First-principles data

Calculations on silicon-III (+1.5% biaxial strain in the (110) plane) with GGA-PBEsol (remark: without LO-TO splitting) yield a maximum zone-center phonon frequency (no LO-TO splitting) of 443 cm⁻¹. When unstrained Si (Fd-3m) is measured, the highest zone-centre phonon is 520 cm⁻¹ (Raman scattering).
Calculations on ZnCd$_{4}$S$_{2}$Se$_{3}$ (R3m, #160) (+2% biaxial strain in the (0001) plane) with Stillinger-Weber (force field) (remark: without LO-TO splitting) yield a maximum zone-center phonon frequency (no LO-TO splitting) of 390 cm⁻¹.
With GGA-PBEsol, we obtain for IrPtCuGa (F$\bar{4}$3m, #216) (remark: without LO-TO splitting) a maximum zone-center phonon frequency (no LO-TO splitting) of 215 cm⁻¹.
With r²SCAN, we obtain for ScMo$_{5}$ (C2/m, #12) (at 6 GPa) (remark: without LO-TO splitting) a maximum zone-center phonon frequency (no LO-TO splitting) of 305 cm⁻¹.
Calculations on MgHg$_{2}$Te$_{3}$ (Imm2, #44) with r²SCAN (remark: without LO-TO splitting) yield a maximum zone-center phonon frequency (no LO-TO splitting) of 245 cm⁻¹.
Calculations on Ge$_{3}$Pb$_{3}$C$_{2}$ (Cm, #8) with PET-OMat-S (machine-learned potential) (remark: without LO-TO splitting) yield a maximum zone-center phonon frequency (no LO-TO splitting) of 587 cm⁻¹.
Calculations on NbTaV (Imma, #74) (+4.5% shear strain between [100] and [001]) with r²SCAN (remark: without LO-TO splitting) yield a maximum zone-center phonon frequency (no LO-TO splitting) of 331 cm⁻¹.
With optB88-vdW, we obtain for LaCd$_{5}$ (P6/mmm, #191) (remark: without LO-TO splitting) a maximum zone-center phonon frequency (no LO-TO splitting) of 192 cm⁻¹.
With HSE06, we obtain for InGaAsP (P$\bar{4}$m2, #115) (+1.5% uniaxial strain along [001], other dimensions held) (remark: without LO-TO splitting) a maximum zone-center phonon frequency (no LO-TO splitting) of 348 cm⁻¹.
With EAM (force field), we obtain for MoPtNi$_{2}$ (I$\bar{4}$m2, #119) (remark: without LO-TO splitting) a maximum zone-center phonon frequency (no LO-TO splitting) of 254 cm⁻¹.
With GGA-PBEsol, we obtain for Nb$_{2}$Pd (I4/mcm, #140) (remark: without LO-TO splitting) a maximum zone-center phonon frequency (no LO-TO splitting) of 308 cm⁻¹.
Calculations on CZTS (I$\bar{4}$, #82) (+3% uniaxial strain along [001]) with HSE06 (remark: without LO-TO splitting) yield a maximum zone-center phonon frequency (no LO-TO splitting) of 352 cm⁻¹. In the lab, unstrained Cu2ZnSnS4 (I-4) shows a highest zone-centre phonon of 352 cm⁻¹ (single crystal, polarised Raman scattering).
With r²SCAN, we obtain for Be$_{4}$Se$_{3}$O (P$\bar{4}$3m, #215) (+1% uniaxial strain along [110]) (remark: without LO-TO splitting) a maximum zone-center phonon frequency (no LO-TO splitting) of 656 cm⁻¹.
With r²SCAN, we obtain for Ga$_{3}$AlAs$_{3}$P (R3m, #160) (remark: without LO-TO splitting) a maximum zone-center phonon frequency (no LO-TO splitting) of 435 cm⁻¹.
With r²SCAN, we obtain for Fr5CuO2Po (P4/mmm) (+1% uniaxial strain along [110]) (remark: without LO-TO splitting) a maximum zone-center phonon frequency (no LO-TO splitting) of 601 cm⁻¹.
With r2SCAN+D4, we obtain for CdBiS$_{2}$Br (C2/m, #12) (remark: without LO-TO splitting) a maximum zone-center phonon frequency (no LO-TO splitting) of 307 cm⁻¹.
With GGA-PBEsol, we obtain for V$_{4}$MoAl (P4/mmm, #123) (at 2 GPa) (remark: without LO-TO splitting) a maximum zone-center phonon frequency (no LO-TO splitting) of 355 cm⁻¹.
Calculations on ordered Cd$_{0.6}$Hg$_{0.4}$S (R3m, #160) (-3% uniaxial strain along [0001]) with r²SCAN (remark: without LO-TO splitting) yield a maximum zone-center phonon frequency (no LO-TO splitting) of 296 cm⁻¹.
With HSE06, we obtain for CoIn (Pm$\bar{3}$m, #221) (remark: doubtful; without LO-TO splitting) a maximum zone-center phonon frequency (no LO-TO splitting) of 157 cm⁻¹.
Calculations on MgCd$_{3}$Se$_{3}$Te (P3m1, #156) (on the lattice of MgZn3Se3Te) with GGA-PBEsol (remark: without LO-TO splitting) yield a maximum zone-center phonon frequency (no LO-TO splitting) of 349 cm⁻¹.
With r²SCAN, we obtain for Ag2SrGeCl6 (R3) (remark: without LO-TO splitting) a maximum zone-center phonon frequency (no LO-TO splitting) of 234 cm⁻¹.
Calculations on SrThCl$_{6}$ (R$\bar{3}$, #148) (+1.5% shear strain between [11-20] and [0001]) with r²SCAN (remark: without LO-TO splitting) yield a maximum zone-center phonon frequency (no LO-TO splitting) of 302 cm⁻¹.
With HSE06, we obtain for KAgSe (P4/nmm, #129) (+3.6% shear strain between [001] and [110]) (remark: without LO-TO splitting) a maximum zone-center phonon frequency (no LO-TO splitting) of 143 cm⁻¹.
With HSE06, we obtain for Co$_{2}$VSi$_{3}$ (P$\bar{4}$m2, #115) (remark: without LO-TO splitting) a maximum zone-center phonon frequency (no LO-TO splitting) of 412 cm⁻¹.